Calculated properties

r2SCAN+rVV10 predicts that BiCr₂AgCl₈ in I422, No. 97 (remark: not the ground state) has a mean electron mass of 1.46 electron masses.

In the lab, AgAlSe2 (I-42d) shows a volume of 23.83 Å³/atom (diffraction). B1WC predicts that chalcopyrite AgAlSe2 in I-42d has a volume of 23.9 Å³ per atom.